MgZr4N5 in I4/m was studied in r2SCAN meta-GGA, where its density equals 6.49 g/cm³, its energy above competing phases equals 13 meV/atom, its cohesive energy equals 6.67 eV/atom and its states at Fermi level equals 0.21 per eV per atom.
Within r2SCAN meta-GGA, AlNi₄ in P4/mmm is found to have a shear modulus of 102 GPa and a Young's modulus of 263 GPa.
Within r2SCAN meta-GGA, AgAs₂Na₂ in C2/m is found to have a formation energy of -0.38 eV/atom.
Ba3La8AgF32 in P1 was studied in PBE0 (remark: the magnetic order is undecided), where its largest atomic moment equals 0.63 μB and its magnetisation equals 0.02 T.
AgO₂Pt in P2/m was studied in r2SCAN meta-GGA, where its bulk modulus equals 143 GPa.
Within r2SCAN+rVV10, the (010) surface of Ba2Sr5B4S13 in C2/c is found to have an ionization potential of 4.87 eV.
Within r2SCAN+U+rVV10, the (011) surface of β-CrPO4 in Cmcm is found to have a surface energy of 1.46 J/m2.
AlCsSe₂ in C2/c was studied in r2SCAN+rVV10, where its formation energy equals -1.39 eV/atom.
Be₇Cd₂₄O₃₂Pb in Cm was studied in HSE06 hybrid DFT, where its calculated band gap equals 1.12 eV.
Within r2SCAN+rVV10, Ag3Sn2 in Cmce is found to have a density of 8.81 g/cm³, an energy above competing phases of 134 meV/atom, a cohesive energy of 3.15 eV/atom and a states at Fermi level of 0.34 per eV per atom.
GeIn₂MgN₄ in Pc was studied in r2SCAN meta-GGA, where its volume equals 13.5 Å³/atom.
A (102) slab of Ag₃SnTe₃ in P2₁/c was studied in r2SCAN+rVV10 (remark: perhaps lowered by a distortion), where its surface energy equals 0.33 J/m2.
A P interstitial defect in Ni₅Pt₇ in C2/m was studied in r2SCAN meta-GGA, where its binding energy of one added P atom equals -0.08 eV, its volume that one added P atom takes up equals 14.3 Å³ and its change of the cell's net moment with one P atom added equals -2.92 μB.
Within r2SCAN meta-GGA, ordered K₀.₅Na₀.₅Cl in R3̄m is found to have a shear modulus of 13 GPa and a Young's modulus of 32 GPa.
Within r2SCAN+rVV10, rock-salt lanthanum monotelluride in Fm3̄m is found to have a volume of 33.7 Å³/atom. As measured, LaTe (Fm-3m) has a volume of 33.11 Å³/atom (diffraction).
Ag₅Pt in C2/m was studied in r2SCAN meta-GGA, where its density equals 12.08 g/cm³, its energy above competing phases equals 11 meV/atom, its cohesive energy equals 3.36 eV/atom and its states at Fermi level equals 0.29 per eV per atom.
Within r2SCAN meta-GGA, a (103) slab of Pt₅Si₂Sr in Immm is found to have a work function of 4.27 eV.
Within HSE06 hybrid DFT, SeTeZr in P2₁/m (remark: without spin-orbit coupling) is found to have a calculated band gap of 0.15 eV.
As₃Cd₃La in Ama2 was studied in HSE06 hybrid DFT, where its calculated band gap equals 0.95 eV.
A (001) slab of ClCrHoO₄ in C2/m was studied in HSE06, as a correction to r2SCAN+rVV10 (remark: 4f levels left out), where its ionisation energy by HSE06 equals 8.26 eV and its electron affinity by HSE06 equals 5.87 eV.
The (001) surface of C3S2 in Cmce was studied in r2SCAN+rVV10, where its ionization potential equals 6.05 eV.
Within r2SCAN meta-GGA, a (101̄2) slab of PaPt₃ in P6₃/mmc is found to have a work function of 4.60 eV.
CrLi₂NaO₄ in I4̄2m was studied in r2SCAN+U (remark: the magnetic order is undecided), where its magnetic moment equals 0.00 μB/atom.
Ca2Al2O5 in Ima2 was studied in r2SCAN with spin-orbit coupling, ΔSCF scaled to measurement, where its energy of Bi³⁺'s A band in absorption equals 4.50 eV.